Calculated properties

1. HgZnSTe (space group R3m): HSEsol theoretical minimum direct band gap 0.559 eV
2. PbO, sheet: HSE06@PBE theoretical minimum direct band gap 3.530 eV
3. HfO4Sn (space group P-4m2): GW (G₀W₀@PBE) theoretical minimum direct band gap 3.052 eV
4. O2Si (space group Cmce): DFT-LDA theoretical minimum direct band gap 5.318 eV; vs lab value: O2Si (P42/mnm): optical gap 8.75 eV (single crystal, 290 K, optical absorption threshold)
5. tetragonal NaNbO3 (space group P4/mbm): GGA-PBE theoretical minimum direct band gap 1.924 eV; vs lab value: NaNbO3 (Pbcm): smallest direct gap 4.45 eV (295 K, spectroscopic ellipsometry)
6. PbSe (space group Cmcm), pressure: 4 GPa: rev-vdW-DF2 theoretical minimum direct band gap 0.586 eV; vs lab value: PbSe (rocksalt, Fm-3m) at ambient pressure: smallest direct gap 0.29 eV (300 K, direct)
7. NaLiTa2O6 (space group R3), -0.75% uniaxial strain along [0001]: GGA-PBE theoretical minimum direct band gap 3.367 eV
8. In2GaAlSe6 (space group Cm): PBE0@PBE theoretical minimum direct band gap 2.689 eV
9. fluorite F2Mg, ε = -3% along [110], all other strain components zero: PBE0@PBE theoretical minimum direct band gap 9.942 eV; vs lab value: unstrained F2Mg (P42/mnm): band gap 12.0 eV
10. Mo2S3Se (space group P-3m1), strained +4.5% in shear between [1-100] and [11-20]: PBE+D3(BJ) theoretical minimum direct band gap 1.557 eV
11. AlBNP (space group P-6m2): PBE0@PBE theoretical minimum direct band gap 1.324 eV
12. w-BN (space group P6_3mc), -1.5% uniaxial strain parallel to [11-20]: non-SCC DFTB (tight binding) theoretical minimum direct band gap 8.732 eV; vs lab value: BN (hexagonal (layered), P63/mmc): smallest direct gap 6.42 eV (film, 300 K, photocurrent excitation spectroscopy)
13. Ba2O6SnTi (space group Fm-3m), +2% biaxial strain parallel to (001): PBE0 theoretical minimum direct band gap 4.708 eV
14. CdHg2Te4Zn (space group P-42m), +1% uniaxial strain parallel to [001]: GGA-PBEsol theoretical minimum direct band gap 0.260 eV
15. rhombohedral AlLaO3: r2SCAN meta-GGA theoretical minimum direct band gap 4.615 eV; vs lab value: band gap 5.6 eV (perovskite)
16. MoS2Se2W (space group Pm), ε = +4.5% along [100], all other strain components zero: PBE0 theoretical minimum direct band gap 2.641 eV; vs lab value: MoS2Se2W (alloy, P63/mmc): optical gap 1.74 eV (nanostructure, UV-Vis absorbance)